First-principles data

With PET-OMat-S+D3(BJ) (machine-learned potential), we obtain for La2Ti2O7 [Cmc21] (-3.6% uniaxial strain along [010]) a volume per atom of 12.4 Å³ per atom. Measurements on unstrained La2Ti2O7 (P21) find a volume of 12.65 Å³/atom (diffraction).
With DFT (PBE), we obtain for Ti2AlC MAX phase [P63/mmc] (at 6 GPa) a volume change of -3.935 %.
With DFT (PBE), we obtain for MoHfN2 [P-6m2, hexagonal] ((11-20) plane strained biaxially by +2.4%) an a-axis length of 3.025 Å, a lattice constant c of 11.76 Å, a ρ_calc of 11.00 g cm⁻³, an average nearest-neighbor distance ⟨d_NN⟩ of 2.258 Å, a minimum first-shell distance around Hf of 2.289 Å and a distance from hafnium to the furthest atom in its first coordination sphere of 2.308 Å.
With SCAN, we obtain for a freestanding sheet of germanium monotelluride an ionisation energy of 4.08 eV.
With DFT (PBEsol), we obtain for Zn2Ni7CoLa2 [P-6m2, hexagonal] ((0001) plane strained biaxially by +3%) a volume per atom of 14.8 Å³ per atom.
Calculations on TaScBa2O6 [Pmm2, orthorhombic] with GW (G0W0 from PBE) yield a computed bandgap energy of 2.82 eV. In experiments on TaScBa2O6 (Fm-3m), the band gap is 4.66 eV (powder, diffuse reflectance).
With DFT (PBEsol), we obtain for Al2Ga3InN6 [Cm, monoclinic] a computed lowest direct bandgap of 1.712 eV.
Calculations on Ti3Mo3C4Si2 [P3m1] (-0.8% biaxial strain in the (0001) plane) with PW91 yield a density of states within about 0.4 eV of the Fermi energy of 0.496 states/eV per atom.
Calculations on GaSc2N3 [P-3m1, trigonal] ((0001) biaxial strain, ε_∥ = -2.25%, ε_⊥ = 0) with DFT (PBE) yield a lowest zone-center optical phonon frequency (negative if imaginary) of 123.9 cm⁻¹.
With DFT-LDA, we obtain for ordered Cd0.75Zn0.25S [P-43m, cubic] (in the unit cell of Cd3ZnSe4) a computed lowest direct bandgap of 0.910 eV.
With DFT (PBE), we obtain for CaMn2O4 [C2/c] a volume per atom of 11.8 Å³ per atom. Experiment gives CaMn2O4 (Pbcm) a volume of 10.64 Å³/atom (2 K, diffraction).
With PBE+U, we obtain for MgCoV2O7 [C2] a heat of formation of -2.35 eV/atom.
With DFT-LDA, we obtain for ZnPbSe2 [P3m1, trigonal] an elastic constant C44 of -23.90 GPa.
With DFT (PBEsol), we obtain for NiCo3Si8 [C2/m, monoclinic] (+0.5% uniaxial strain parallel to [010]) a computed bandgap energy of 0.00 eV.
With RPBE, we obtain for manganese bismuth [P6_3/mmc, hexagonal] (moments aligned ferromagnetically) a magnetization M of 1.76 μ_B/atom. As measured, MnBi (low-temperature phase, P63/mmc) has a saturation moment per atom of 1.98 μB.
With DFT (PBEsol), we obtain for AuLiNa6S4 [C2/m, monoclinic] a heat of formation of -0.98 eV/atom.
With PBE+D3(BJ), we obtain for ordered Sn0.5Ge0.5 [Pmma, orthorhombic] ([100]–[010] shear strain: +1.5%) (remark: without LO-TO splitting) a highest optical phonon frequency at Γ of 225 cm⁻¹.
With optB88-vdW, we obtain for MoTiN2 [P-6m2, hexagonal] a density of states within about 0.2 eV of the Fermi energy of 0.601 states/eV per atom and a mean Fermi velocity ⟨v_F⟩ of 2.447 10⁵ m/s.
With DFT (PBE), we obtain for bismuth niobate [I-4m2, tetragonal] (at 5 gigapascals) a volume change of -3.262 %.
With PET-OMAD-S (machine-learned potential), we obtain for MgPd6Au [P4/mmm] an elastic constant C44 of 76.61 GPa.
Calculations on Ag2PbO2 [C2/c] (-2% uniaxial strain along [100]) with WC yield an effective mass of electrons of 0.44 m₀.
With DFT (PBEsol), we obtain for cubic barium titanium oxide [Pm-3m, cubic] ((001) plane strained biaxially by -0.8%) a volume per atom of 12.4 Å³ per atom. Experiment gives unstrained BaTiO3 (Pm-3m) a volume of 12.89 Å³/atom (diffraction).
Calculations on ordered WS0.5Se1.5 [P2_1/m, monoclinic] with rev-vdW-DF2 yield a total energy with respect to the Pmn21-ordered phase of -0.106 meV per atom.
Calculations on ordered TiSi0.5Ge0.5 [C2/m, monoclinic] with DFT (PBEsol) yield a volume per atom of 14.9 Å³ per atom.